Computed values

AlZr3Ge2Te3 (Pmm2)
functional: r2SCAN+rVV10
bulk modulus B: 94 GPa

BaPtAs2 (#63)
functional: r2SCAN
bulk modulus B: 79 GPa

ZnCl2 (P-3m1)
functional: r2SCAN
bulk modulus B: 19 GPa
experimental value: ZnCl2 (distorted CdI2 type): bulk modulus 45 GPa (high-pressure phase)

As2S3 (#185)
functional: r2SCAN+rVV10
bulk modulus B: 15 GPa
experimental value: As2S3 (monoclinic alpha (orpiment), P21/c): bulk modulus 13.3 GPa (300 K, high-pressure powder XRD)